Within GFN1-xTB (tight binding), Zr2S (space group P63/mmc) is found to have a volume per atom of 24.8 Å3/atom.
PbCrS2 (space group P4/nmm) was studied in DFT-PBEsol, where its mass per unit volume equals 6.328 g/cm^3, its mean nearest-neighbor separation equals 2.451 Å, its length of lattice vector a equals 4.429 Å, its lattice parameter c equals 8.652 Å and its Pb-site bond length averaged over the 14 nearest neighbours equals 3.440 Å.
AgCuZnSnSe4 (space group P1) was studied in HSE12, where its calculated bandgap equals 1.31 eV. Experimentally, AgCuZnSnSe4 (alloy, I-4) has a band gap of 1.12 eV (film).
Within DFT-PBEsol, Ni7Pt2 (space group P-62m) is found to have a formation energy per atom of 0.07 eV atom⁻¹.
TiNiAl6 (space group C2) was studied in MACE-MPA-0 (machine-learned potential), where its volume per atom equals 14.8 Å3/atom.
Within DFT (LDA), CuAgAl2Te4 (space group P1) is found to have a formation energy per atom of -0.18 eV atom⁻¹.
Sr2ZrTiO6 (space group P4/mmm) (on the lattice of Ba2ZrTiO6) was studied in GW (G₀W₀@r2SCAN), where its absorption edge at α = 10 μm⁻¹ equals 4.642 eV, its R(589 nm) equals 12.77 %, its refractive index at 589 nm equals 2.112, its extinction coefficient κ (λ = 589 nm) equals 0.000, its refractive index at 193 nm equals 2.029 and its extinction coefficient κ (λ = 193 nm) equals 0.656.
Within TASK, B3 MgTe (-4.5% strain along the [111] axis, no transverse cell relaxation) is found to have an absorption edge at α = 10 μm⁻¹ of 5.486 eV, a R(589 nm) of 12.31 %, a refractive index at 589 nm of 2.081, an extinction coefficient κ (λ = 589 nm) of 0.000, a refractive index at 193 nm of 3.472 and an extinction coefficient κ (λ = 193 nm) of 1.946.
Mg2ZnAs2 (space group Ibam) (uniaxial strain ∥ [001]: -1.5%) was studied in PET-OMAD-S (machine-learned potential), where its volume per atom equals 19.4 Å3/atom.
BaRhIrSn2 (space group I-4m2) ((100) biaxial strain, ε = +1.2%) was studied in mBEEF, where its average DOS within approximately ±0.2 eV of the Fermi level equals 0.348 states/eV per atom.
Within MACE-MPA-0 (machine-learned potential), ordered Tl2Se0.5S0.5 (space group R-3m) is found to have a lowest optical phonon frequency at Γ (imaginary shown as negative) of 10.58 cm-1.
Within DFT-r2SCAN, Rb3ErV2O8 (space group P-3m1) ((11-20) biaxial strain, ε = +1.2%) (remark: not the ground state) is found to have a largest local spin magnetic moment μ_spin of 2.927 μB.
Within DFT-PBEsol, Hf3Zr3PdSb2 (space group P-62m) ((0001) biaxial strain, ε = +1.5%) is found to have a calculated bandgap of 0.00 eV.
Within PET-OMat-S (machine-learned potential), Ta4Nb7 (space group P-1) (at a pressure of 9 GPa) is found to have a volume per atom of 17.5 Å3/atom.
Within HSE06+D3, In6TeSe2S3 (space group P3m1) (uniaxial strain ∥ [11-20]: -3%) is found to have a volume per atom of 29.1 Å3/atom.
Within DFT-PBEsol, RuVMo2N2 (space group Amm2) is found to have a volume per atom of 11.5 Å3/atom.